Q: What does DFT-HSE06 give for MgAlVO4 in Imma?
A: The ε_inf is 3.58, the n is 1.89, the Δn is 0.083, the normal-incidence reflectance below the band gap is 0.095 and the electronic polarizability αe is 7.64 Å³ per formula unit.

Task: estimate the r²SCAN+rVV10 and PBEsol+U result for monoclinic BiMnIn2S6 in P2_1/m.
Answer: ε_inf 10.5, ionic part of the relative permittivity 13.9, n 3.24, Δn 0.422, normal-incidence reflectance below the band gap 0.280 and electronic polarizability αe 44.1 Å³ per formula unit

Task: estimate the r²SCAN+U and HSE06 result for monoclinic Fe(SeO4)F in C2/c.
Answer: ε_inf 3.34, ionic part of the relative permittivity 6.50, n 1.83, Δn 0.111, normal-incidence reflectance below the band gap 0.086 and electronic polarizability αe 9.42 Å³ per formula unit

Task: estimate the DFT-HSE06 result for tetragonal BaCuTeF in P4/nmm.
Answer: ε_inf 5.67, n 2.38, Δn 0.406, normal-incidence reflectance below the band gap 0.167 and electronic polarizability αe 13.4 Å³ per formula unit

Task: estimate the DFT-HSE06 result for 6H-SrMnO3.
Answer: ε_inf 5.81, n 2.41, Δn 0.203, normal-incidence reflectance below the band gap 0.171 and electronic polarizability αe 8.38 Å³ per formula unit
Experiment gives SrMnO3 (cubic perovskite, Pm-3m) an electronic permittivity of 7.6 (ceramic, 300 K, infrared reflectivity above the phonon frequencies).

Task: estimate the DFT-r2SCAN result for monoclinic LaTiNbO6 in C2.
Answer: ε_inf 4.78, ionic part of the relative permittivity 23.1, n 2.19, Δn 0.267, normal-incidence reflectance below the band gap 0.139 and electronic polarizability αe 15.8 Å³ per formula unit

Task: estimate the DFT-HSE06 result for beta-quartz-type AlPO4.
Answer: ε_inf 2.16, n 1.47, Δn 0.006, normal-incidence reflectance below the band gap 0.036 and electronic polarizability αe 5.67 Å³ per formula unit
As measured, AlPO4 (P3221) has an electronic permittivity of 2.32 (in the basal plane, optical value quoted from Weber's handbook). As measured, AlPO4 (berlinite, P3121) has a refractive index of 1.524 (mean of ordinary and extraordinary indices, wavelength not clearly stated).

Q: What does DFT-HSE06 give for orthorhombic Cs2CoSiO4 in Cmc2_1?
A: The ε_inf is 2.88, the n is 1.70, the Δn is 0.041, the normal-incidence reflectance below the band gap is 0.067 and the electronic polarizability αe is 13.7 Å³ per formula unit.